* BN (F-43m): LDA (VWN) (remark: doubtful: it includes the strain energy of another functional's geometry) energy relative to the P63/mmc structure -63.63 meV/atom
* 2H-WS2, under biaxial strain of -1.5% in the (0001) plane: optB88-vdW volume 18.0 Å³ per atom; vs lab value: unstrained WS2 (P63/mmc): volume = 17.68 Å³/atom (diffraction)